Computed values

Formula, Space group, System, Method, Remark, Calculated band gap E_g [eV], lab value
IrPtNi2Si5, "Imm2, #44", -, GGA-PBEsol, -, 0.00, -
IrPt2Cu3, Pmmm, -, HSE, -, 0.00, -
La2Ni4P3, "I-4m2, #119", -, HSE, -, 0.00, -
Fe2PdCo6, "C2/m, #12", -, HISS, -, 0.00, -
NaHS, P21/m, on the lattice of NaHSe, HSE, -, 3.95, -
CdAl2O4, "P-42m, #111", on the lattice of CdGa2O4, TM, -, 1.97, -
Ba2CuAgSb2, "P-6m2, #187", +1% uniaxial strain along [11-20], HSE, -, 0.44, -
CS2, "P42/mnm, #136", -, r2SCAN+D3(BJ), -, 3.15, -
C40 CrSi2, "P6222, #180", -0.5% uniaxial strain along [0001], GW (G0W0 from PBE), -, 0.49, unstrained CrSi2 (P6222): band gap 0.3 eV (approximate value)
ordered Ba0.5Sr0.5MgAg, "Fmm2, #42", -, MVS, -, 0.00, -
MgAg2GeTe4, "C2, #5", -, GW (G0W0 from r2SCAN), -, 1.21, -
MgAl2Nb6C3, "Cc, #9", -, r2SCAN+D3(BJ), -, 0.00, -
MnIr3O8, "R-3m, #166", +1% uniaxial strain along [11-20], HSE, "doubtful: the run may have ended in a false, metastable or unconverged electronic or spin state", 0.00, -
SrCl2, "P63/mmc, #194", -, HSE, -, 5.05, SrCl2 (Fm-3m): band gap 7.5 eV
chalcopyrite MgSiAs2, -, -1.5% biaxial strain in the (100) plane, HSE, -, 1.74, unstrained MgSiAs2 (I-42d): band gap 1.83 eV
CaAgAuSiTe3Se, "P1, #1", -, HSE, -, 1.75, -
PbHg4S5, "I4/mmm, #139", at 0.5 GPa, HSE, -, 0.00, -
ScInSi2O7, Imma, -, HSE, -, 4.59, -
F, "Cmce, #64", -, B3LYP, -, 6.60, -
Ca3As2, P63/mmc, -, mBJ, -, 2.25, -
Cs2PdHgBr6, I4/mmm, -, PBEsol+DMFT, -, 1.30, -
Cs2PbZn2S4, "C2/m, #12", +1.6% biaxial strain in the (001) plane, LDA, -, 1.36, -
AgCuBi2O2S2, "P-4m2, #115", -, v2-sregTM, -, 0.65, -
C18H8N4Se2, "C2/m, #12", at 1 GPa, vdW-DF2, -, 0.00, -
ScTlSe2O8, "P-3m1, #164", -, DD-RSH-CAM, -, 6.88, -
SnMg2F6, "P-62m, #189", -1% uniaxial strain along [0001], GGA-PBEsol, -, 3.78, -
SrCu2O2, "I41/amd, #141", -, LDA (VWN), -, 1.80, band gap 3.2 eV (p-type)
4H-Ag, P63/mmc, -, r²SCAN, -, 0.00, "Ag (phase not stated): band gap 0 eV (a metal, no gap)"
NbMo2PtTe8, "P2/m, #10", -, mTASK, -, 0.00, -
CsBiTe2, "R3m, #160", -, HSE, -, 1.54, -
MoMnIrGe, "F-43m, #216", -, WC, doubtful, 0.00, -
Y3Pd4As4, Immm, on the lattice of Y3Co4As4, r²SCAN, -, 0.00, -